compound	space group	case	observed	method	remark	result
Cs₂PdHg₂Cl₈	#12	-	-	r2SCAN meta-GGA	-	me* 2.13 m₀
ordered In₀.₄Ga₀.₆N	#8	-	-	HSE06 hybrid DFT	-	D_calc 6.542 g/cm^3; average nearest-neighbor distance 1.988 Å; unit-cell edge length a 10.97 Å; lattice constant b 3.307 Å; cell length c 8.155 Å; conventional unit cell angle β 119.2 °
MgBeMn₂Te₄	#160	-	-	r2SCAN meta-GGA	not the ground state	elastic constant C33 82.52 GPa; elastic constant C44 12.29 GPa; maximum site-projected spin moment 4.586 Bohr magnetons; νH 0.344; polycrystalline longitudinal sound velocity 3.750 km s⁻¹; transverse acoustic velocity vT in polycrystalline form 1.828 km s⁻¹
Zr₅In₂N₃	#166	-	-	GGA-PBEsol	-	density of electronic states g(E) within roughly 0.2 eV on either side of the Fermi level 0.462 states/eV per atom
AgAlS2	Amm2	-	-	r2SCAN+D4	-	median optical transition energy 6.229 eV
DyAuPd₄	#216	-	-	HISS	doubtful: the cell isn't fully relaxed	average volume per atom 17.8 Å3/atom
InSbTe₂	#74	-	-	r2SCAN meta-GGA	-	average volume per atom 31.3 Å3/atom
Y₃Ga₃In₂N₈	#10	-	-	LAK	doubtful	hole eff. mass (directional harmonic avg.) 1.084 m₀
cubic TiS₂	#227	under biaxial strain of +2% in the (110) plane, other dimensions fixed	-	r2SCAN meta-GGA	-	E_strained − E_unstrained 5.483 meV per atom; average of the two in-plane principal stresses (tension taken as positive) 2.444 GPa
ordered W₀.₅Mo₀.₅Pt	#123	-	-	HSE06 hybrid DFT	-	calculated Eg 0.00 eV
VW	#65	-	-	RPA@r2SCAN	-	enthalpy of formation -0.05 eV atom⁻¹
Ru₃AgCo₃	#160	cell parameters taken from Ru₃CuCo₃	-	r2SCAN meta-GGA	-	density of electronic states g(E) within roughly 0.2 eV on either side of the Fermi level 1.039 states/eV per atom; spin polarization near the Fermi level -6.37 %; maximum site-projected spin moment 2.010 Bohr magnetons
SnSiCo₆Ge₄	#191	-	-	MS-PBEl	doubtful	density of electronic states g(E) within roughly 0.4 eV on either side of the Fermi level 0.394 states/eV per atom
Pb₅CdSe₃Te₃	#156	under biaxial strain of -1.5% in the (112̄0) plane	-	DFT-LDA	-	calculated Eg 0.44 eV
GeSb₄Se₇	#164	-	-	DFT-LDA	doubtful: the k-points may have missed a band edge, or a crossing of bands	calculated minimum direct energy gap 0.362 eV
TiCo	Pnma	-	TiCo (Pm-3m): formation enthalpy = -82.6 kJ/mol (298 K, direct synthesis calorimetry)	GGA-PBEsol	-	enthalpy of formation -0.39 eV atom⁻¹